Simulation summary

Q: What does PBEsol give for Sr₂MnZnO₂SeS (space group P3m1, trigonal)?
A: The formation energy per atom is -1.78 eV per atom.

Task: estimate the HSE06 result for RhCo₂Ir₂Al₅ (space group P4/mmm, tetragonal) (remark: doubtful).
Answer: wavenumber of the lowest-lying optical phonon at the Brillouin zone centre (negative if imaginary) 75.78 cm^-1

Q: What does PET-OMAD-S (machine-learned potential) give for Sc2Ni2Zn (space group Immm) (-2.25% biaxial strain in the (010) plane)?
A: The mean atomic volume is 15.0 Å3/atom.

When V3Pt (Pm-3n) is measured, the volume is 13.95 Å³/atom (diffraction).
Task: estimate the r²SCAN result for Cr3Si-type V₃Pt.
Answer: mean atomic volume 13.7 Å3/atom